{"formula": "Ga8TeSe7", "sg": "P3m1", "case": "-0.8% biaxial strain in the (0001) plane", "xc": "PBEsol+D3", "harmonic mean of the directional hole effective masses [m0]": 0.264}
{"formula": "PtNa₂O₂", "sg": "Immm", "xc": "PBE", "remark": "doubtful", "harmonic mean of the directional hole effective masses [m0]": 2.347}
{"formula": "CsO₃Cl", "sg": "Pmn2₁", "case": "+4.5% biaxial strain in the (100) plane, other dimensions held", "xc": "LDA", "remark": "doubtful", "harmonic mean of the directional hole effective masses [m0]": 3.485}
{"formula": "CdZnGa4O8", "sg": "C2/m", "case": "+1% biaxial strain in the (001) plane, other dimensions held", "xc": "PBE+D3(BJ)", "remark": "doubtful", "harmonic mean of the directional hole effective masses [m0]": 1.673}
{"formula": "bismuth antimonate", "sg": "Cmmm", "case": "+0.8% biaxial strain in the (001) plane", "xc": "r²SCAN+SOC", "harmonic mean of the directional hole effective masses [m0]": 0.705}
{"formula": "wurtzite GaN", "sg": "P63mc", "case": "-0.75% biaxial strain in the (0001) plane", "observed": "unstrained GaN (wurtzite, P63mc): hole mass 0.8 m_e", "xc": "PBE+D3(BJ)", "harmonic mean of the directional hole effective masses [m0]": 0.417, "strain energy [meV per atom]": 1.767, "mean biaxial stress (tension positive) [GPa]": -3.194}
{"formula": "yttrium niobate", "sg": "P4̄2₁m", "xc": "PW91", "harmonic mean of the directional hole effective masses [m0]": 2.401}
{"formula": "silver bismuth tetraiodide", "sg": "Imma", "case": "+3% shear strain between [100] and [001]", "xc": "r2SCAN", "remark": "doubtful", "harmonic mean of the directional hole effective masses [m0]": 1.209}
{"formula": "yttrium orthoaluminate", "sg": "R3̄c", "xc": "PBEsol", "harmonic mean of the directional hole effective masses [m0]": 0.906}
{"formula": "AuBiSSe", "sg": "R3m", "case": "at 3 GPa", "xc": "revPBE", "harmonic mean of the directional hole effective masses [m0]": 0.644}
{"formula": "SiGeO4", "sg": "P1", "case": "at 4 GPa", "xc": "r2SCAN", "harmonic mean of the directional hole effective masses [m0]": 2.336}
{"formula": "lithium hexachloroniobate", "sg": "R3̄", "xc": "vdW-DF", "harmonic mean of the directional hole effective masses [m0]": 2.980}
{"formula": "zinc-blende GaSb", "sg": "F-43m", "observed": "hole mass 0.28 mₑ (of the heavy holes), melting point 706 °C (congruent)", "xc": "r2SCAN", "harmonic mean of the directional hole effective masses [m0]": 0.055, "T_m [K]": 1082}
{"formula": "tantalum pentoxide", "sg": "Pmm2", "case": "-3% biaxial strain in the (001) plane", "xc": "r²SCAN+rVV10", "harmonic mean of the directional hole effective masses [m0]": 1.910}
{"formula": "Al₂BAs₃", "sg": "P3m1", "xc": "PBE", "remark": "doubtful: the gap is so narrow that the bands may be inverted", "harmonic mean of the directional hole effective masses [m0]": 0.197}
{"formula": "berlinite (AlPO4)", "sg": "P3121", "xc": "LAK", "remark": "doubtful", "harmonic mean of the directional hole effective masses [m0]": 3.852}
{"formula": "bridgmanite (MgSiO3)", "sg": "Pnma", "case": "+1.5% uniaxial strain along [100], other dimensions held", "xc": "PBEsol", "harmonic mean of the directional hole effective masses [m0]": 1.404, "strain energy [meV per atom]": 2.628, "applied uniaxial stress (σ > 0 for tension) [GPa]": 7.382}
{"formula": "γ-Ge3N4", "sg": "Fd-3m", "xc": "r2SCAN", "remark": "doubtful", "harmonic mean of the directional hole effective masses [m0]": 0.918}
{"formula": "Mg4SnSiO8", "sg": "P3m1", "case": "+1% uniaxial strain along [0001]", "xc": "revTPSS", "harmonic mean of the directional hole effective masses [m0]": 3.343, "strain energy [meV per atom]": 0.845, "applied uniaxial stress (σ > 0 for tension) [GPa]": 2.656}
{"formula": "CuScW2O8", "sg": "P2", "xc": "PBE+U", "remark": "doubtful", "harmonic mean of the directional hole effective masses [m0]": 2.727}
{"formula": "InAl₃YN₅", "sg": "Imm2", "xc": "r2SCAN", "harmonic mean of the directional hole effective masses [m0]": 0.492}
{"formula": "Mg₃BeS₃Se", "sg": "R3m", "xc": "RPBE", "harmonic mean of the directional hole effective masses [m0]": 0.644}
{"formula": "Al₄GaYN₆", "sg": "Cm", "case": "-0.5% biaxial strain in the (001) plane", "xc": "rev-vdW-DF2", "remark": "doubtful", "harmonic mean of the directional hole effective masses [m0]": 3.119}
{"formula": "lead chloride", "case": "2D sheet", "xc": "LDA", "harmonic mean of the directional hole effective masses [m0]": 1.828, "average in-plane Young's modulus of the sheet [N/m]": 15.48}